Simulation summary

* PtBa₆S₅(010) slab [C2/m, no. 12], t_film = 6.7 Å: DFT-HSE06 theoretical smallest direct gap 1.685 eV
* orthorhombic silver indium selenide(010) slab, t_film = 12.8 Å: HSEsol theoretical smallest direct gap 1.615 eV; vs lab value: bulk AgInSe2 (chalcopyrite, I-42d): band gap = 1.24 eV (direct)
* Cd₂GeSe₄(101) slab [I-42m, no. 121], t_film = 5.2 Å: r²SCAN+rVV10 theoretical smallest direct gap 2.527 eV
* 3R-CuScO₂(11-20) slab, t_film = 9.6 Å: DFT-HSE06 theoretical smallest direct gap 3.643 eV; vs lab value: bulk CuScO2 (3-layer polytype, R-3m): optical gap = 3.88 eV (powder, UV-vis absorption spectra)
* LiH₂N [C2/c, no. 15], two-dimensional (2D) nanosheet, 1 monolayer: optB88-vdW theoretical smallest direct gap 3.338 eV
* CrLa₂O₆(001) slab [C2/c, no. 15], t_film = 4.0 Å: DFT-r2SCAN theoretical smallest direct gap 2.831 eV; vs lab value: bulk CrLa2O6 (C2/c): band gap = 2.39 eV (powder, diffuse reflectance absorption edge)
* Mg₂BN₂Br, (010)-oriented film, approximately 10 Å thick, with Al on the outermost B sites: HISS theoretical smallest direct gap 3.427 eV
* AlIn₄N₃P₂(11-20) slab [R3m, no. 160], t_film = 3.7 Å: HISS+SOC theoretical smallest direct gap 2.910 eV
* Al₄GaN₂P₃(100) slab [I-4m2, no. 119], t_film = 7.2 Å: mBEEF theoretical smallest direct gap 0.955 eV
* β-rubidium silanide(100) slab, t_film = 13.8 Å: TASK theoretical smallest direct gap 3.327 eV
* HgRb₂GeSe₄, (001)-oriented film, approximately 14 Å thick, indexed in the ordered unit cell, with Te on the outermost Se sites: DFT-r2SCAN (remark: doubtful: the cells may differ in a second way, such as a distortion that only some of them made, so their differences needn't come from the stated change) theoretical smallest direct gap 1.069 eV
* Ge₂Sb₄STe₇ [Pm, no. 6], two-dimensional (2D) nanosheet, 1 monolayer: HSE12s+SOC theoretical smallest direct gap 0.663 eV
* AlB2N2P [I-4m2]: DFT-r2SCAN theoretical smallest direct gap 1.567 eV
* palladium tetrafluoride (PdF₄), (100)-oriented film, approximately 12 Å thick, with Br on the outermost F sites: DFT-PBEsol (remark: doubtful: the gap is so narrow that the bands may be crossed or inverted) theoretical smallest direct gap 0.060 eV
* AuCsClF₂(100) slab [C2/m, no. 12], t_film = 9.4 Å: DFT-HSE06 theoretical smallest direct gap 2.814 eV
* Zn₂Cd₃MgS₆(10-10) slab [P31m, no. 157], t_film = 12.0 Å: DFT-r2SCAN theoretical smallest direct gap 2.579 eV
* ordered PbSe₀.₆Te₀.₄(010) slab [Immm, no. 71], t_film = 9.4 Å: HISS+SOC theoretical smallest direct gap 0.414 eV
* lanthanum titanium trioxide (LaTiO₃) [C2/m, no. 12], (100) surface plane, t_film = 13.1 Å: DFT-HSE06 (remark: doubtful) theoretical smallest direct gap 0.559 eV; vs lab value: bulk LaTiO3 (orthorhombic perovskite, Pnma): band gap = 0.2 eV (Mott gap)
* AgAuK₂O₄ [Amm2, no. 38]: r²SCAN+D3(BJ)-ATM theoretical smallest direct gap 1.594 eV
* Pb5SSe2Te2 [Imm2], (010) surface, 9.3 Å film: DFT-HSE06 theoretical smallest direct gap 1.166 eV
* NbSe₂Cl₂ [P-1, no. 2], two-dimensional (2D) nanosheet, thickness of 2 layers: vdW-DF3-opt1 theoretical smallest direct gap 1.115 eV
* Cu₂AgPSe₄(100) slab [I-42m, no. 121], t_film = 5.7 Å: DFT-HSE06 theoretical smallest direct gap 2.452 eV
* CsRbBr2F2 [I4mm], (100) surface, 8.3 Å film: DFT-r2SCAN theoretical smallest direct gap 1.817 eV
* AlSiP₃(100) slab [Pnma, no. 62], t_film = 11.7 Å: MS0 (remark: doubtful: the cells may differ in a second way, such as a distortion that only some of them made, so their differences needn't come from the stated change) theoretical smallest direct gap 0.853 eV